Computed values

When unstrained AlCo2Fe (Fm-3m) is measured, the saturation moment per atom is 1.317 μB.
Q: What does PBEsol+SOC give for full-Heusler AlCo2Fe (-2.4% uniaxial strain along [001])?
A: The magnetic moment per atom is 1.2 μB/atom.

Q: What does PBEsol+SOC give for OSe2VY (#12)?
A: The magnetic moment per atom is 0.4 μB/atom.

Q: What does TASK give for A-gadolinium oxide (+1.12% shear strain between [1-100] and [0001])?
A: The magnetic moment per atom is 2.8 μB/atom.

Experimentally, unstrained AlCo2Nb (Fm-3m) has a saturation moment per atom of 0.338 μB (at 4.2 or 5 K).
Q: What does DFT-PBEsol give for Heusler AlCo2Nb (+1.6% biaxial strain in the (001) plane, other dimensions held)?
A: The magnetic moment per atom is 0.5 μB/atom.

Task: estimate the v2-sregTM result for BaCl6Ir (#166).
Answer: magnetic moment per atom 0.1 μB/atom

Q: What does AM05 give for Ir2O8TaV (#71) (+1% biaxial strain in the (001) plane, other dimensions held)?
A: The magnetic moment per atom is 0.1 μB/atom.

Q: What does HLE16 give for Ag2MnS3SeSi (#8)?
A: The magnetic moment per atom is 0.6 μB/atom.

Q: What does LDA (VWN) give for Ni2CuGa (P4/mmm) (on the lattice of Pt2CuGa)?
A: The magnetic moment per atom is 0.0 μB/atom.

Task: estimate the mBEEF result for YMn2Si2 (I4/mmm) (on the lattice of ScMn2Si2).
Answer: magnetic moment per atom 0.8 μB/atom

Task: estimate the DFT-r2SCAN result for SrCoCu2O4 (P4/mmm) (remark: doubtful: the cell isn't fully relaxed).
Answer: magnetic moment per atom 0.3 μB/atom

In experiments on SrRuO3 (GdFeO3-type orthorhombic perovskite, Pnma), the saturation moment per atom is 0.32 μB (approximate).
Task: estimate the SCAN result for cubic SRO (#221).
Answer: magnetic moment per atom 0.4 μB/atom

Task: estimate the r2SCAN+rVV10 result for Co4CuNi (#216).
Answer: magnetic moment per atom 1.4 μB/atom